Computed values

Calculations on α-PbO2-type stannic oxide (space group #60) with BLYP yield a computed lowest direct bandgap of 0.686 eV. As measured, SnO2 (Pbcn) has a band gap of 3.74 eV (film, optical transmission).
Calculations on monoclinic Zn$_{2}$HgAsI$_{3}$ (space group #6) (+0.8% (010) biaxial strain) with HSE yield a computed lowest direct bandgap of 1.573 eV, an energy relative to the unstrained structure of 0.435 meV atom⁻¹ and an average in-plane normal stress (+ tensile, − compressive) of 0.241 GPa.